GdCoGa (Pnma): theory against experiment

Volume
- calculated, r2SCAN: 18.41 Å³/atom
- lab: 18.45 Å³/atom (diffraction)